First-principles data

- ScCoSi2 in Cmcm: DFT (r2SCAN) ρ_calc 4.85 g/cm³, cohesive energy 5.20 eV per atom, DOS at E_F 0.232 per eV per atom
- Ta7S in P4/nmm: r²SCAN+D4 ΔH_f -0.27 eV per atom
- Li2BaS2 in I4/mmm: DFT (r2SCAN) ΔH_f -1.85 eV per atom
- Rb3BaGd2Lu2O7N in Cm: r²SCAN+rVV10 bulk modulus 97 GPa
- TiTaAl2 in P4/mmm, (211) surface: DFT (r2SCAN) WF 4.12 eV
- Lu3ScO6 in C2/m: DFT (r2SCAN) ρ_calc 7.59 g/cm³, cohesive energy 7.05 eV per atom
- Zn3WN4 in Pmn21: hybrid DFT (HSE06) calculated lowest direct bandgap 4.08 eV, calculated band-gap energy (incl. SOC) 3.88 eV [lab value: band gap = 4.0 eV (powder, diffuse reflectance)]
- La4Si2AsO8Cl in P21/m: r²SCAN+rVV10 mean atomic volume 16.0 Å3/atom